DFT results

- trigonal HfW2Si2C5 in P3m1: r2SCAN D_calc 8.837 g/cm³, mean NN distance 1.960 Å, cell parameter a 3.196 Å, lattice parameter c 14.07 Å, ⟨d⟩ from the Hf site to its 4 NNs 2.123 Å
- NaLiCdTiO4 in I-4, +3% biaxial strain in the (001) plane: LDA calculated min. direct gap 3.582 eV
- rhombohedral GaCdSbSe in R3m: PBEsol average volume per atom 28 Å³/atom
- hexagonal Zn2PtSi in P6_3/mmc: r2SCAN formation energy -0.4 eV atom⁻¹
- triclinic TiCu2BaS3Se in P1: AK13 (remark: doubtful) average electronic part of the relative permittivity 6.865, long-wavelength refractive index n_∞ averaged over polarisation directions 2.620
- Ca2Cu in I4/mmm: SCAN average volume per atom 28 Å³/atom
- BaAuSi3 in I4mm: WC density of states N(E) averaged over approximately E_F ± 0.2 eV 0.251 states/eV per atom
- trigonal HfSnSSe3 in P3m1: rVV10 bulk modulus B_0 36 GPa
- monoclinic ordered Sn0.875Ge0.125 in Cm, at 4 gigapascals: HSE06 density of states N(E) averaged over approximately E_F ± 0.2 eV 0.023 states/eV per atom
- tetragonal Al5Co4Ta in P4/mmm: HSE06 calculated energy band gap 0.0 eV
- tetragonal Ba2SbZnN in P4/mmm: optB88-vdW (remark: doubtful) density of states N(E) averaged over approximately E_F ± 0.2 eV 0.624 states/eV per atom
- monoclinic AlCdCuS3 in Cm: HSE06 (remark: without LO-TO splitting) ω_max(Γ) 474 1/cm
- zinc-blende Si0.5Ge0.5, [001] axis strained by +3.6%, remaining dimensions unchanged: PBEsol (remark: without LO-TO splitting) ω_max(Γ) 396 1/cm [measured: Si0.5Ge0.5 (diamond-type random alloy, Fd-3m): highest zone-centre phonon 490 cm⁻¹ (film, 300 K, Raman scattering)]
- orthorhombic Ga3BP3As in Amm2: PET-OMat-S (machine-learned potential) average volume per atom 19 Å³/atom
- monoclinic Cu3Ni2 in C2/m: HSE06 average volume per atom 11 Å³/atom
- cubic SnTiBa2S6 in Fm-3m: LDA Poisson's ratio ν_H in the Hill approximation 0.292, polycrystalline longitudinal elastic wave velocity v_l 5.203 km/s, isotropic aggregate V_S 2.818 km/s, Debye temperature from elastic constants 331.1 K
- LiNbO3-type zinc metagermanate in R3c, shear strain of +1.8% between the [1-100] and [11-20] directions: r2SCAN (remark: without LO-TO splitting) ω_max(Γ) 752 1/cm
- tetragonal Ag2BeSiS4 in I-42m: r2SCAN static ε_r 8
- rhombohedral ordered Cd0.25Zn0.75O in R3m, -2.4% biaxial strain in (11-20), no Poisson relaxation: PBEsol (remark: without LO-TO splitting) ω_max(Γ) 604 1/cm
- rhombohedral CoFe3MnSc in R3m: r2SCAN+rVV10 average volume per atom 13 Å³/atom
- tetragonal Cd2K3Cl7 in I4/mmm: vdW-DF-C09 calculated min. direct gap 2.976 eV
- monoclinic magnesium sesquicarbide in C2/m, -1.5% (100) biaxial strain: PBEsol frequency of the lowest Γ-point optical mode (negative values denote imaginary frequencies) 240.8 1/cm
- tetragonal AgPt2Y in I4/mmm: PET-OMAD-S (machine-learned potential) (remark: without LO-TO splitting) ω_max(Γ) 193 1/cm
- orthorhombic RhIrSr2N2 in Pmmm: optB88-vdW (remark: doubtful: it includes the strain energy of another functional's geometry) formation energy -0.7 eV atom⁻¹